Computed values

| Crystal | Space group | Case | Functional | Volume [Å³ per atom] | observed |
|---|---|---|---|---|---|
| hexagonal O2 Rb1 Y1 | P6_3/mmc, hexagonal | - | PBEsol | 16.6 | - |
| tetragonal Bi2 Cu2 O2 S1 Se1 | P4mm, tetragonal | [001] axis strained uniaxially by +2.4% | rVV10 | 17.7 | - |
| hexagonal Cl2 F1 Y1 | P6_3/mmc, hexagonal | - | r2SCAN+D3(BJ) | 21.3 | - |
| tetragonal Ge1 Mg1 N2 | I-42d, tetragonal | (110) in-plane biaxial strain of -3.6% | PET-OMat-S (machine-learned potential) | 11.6 | - |
| tetragonal Al1 Mn1 Si1 | I4mm, tetragonal | - | PBEsol | 11.9 | - |
| NbW3 | Immm | at 6 GPa | optB86b-vdW | 16.0 | - |
| rhombohedral ordered GaP0.6As0.2Sb0.2 | R3m, rhombohedral | - | MACE-MPA-0 (machine-learned potential) | 23.0 | - |
| Cu | - | [110] axis strained uniaxially by +2% | PET-OMat-S (machine-learned potential) | 11.8 | unstrained Cu (Fm-3m): volume = 11.81 Å³/atom (diffraction) |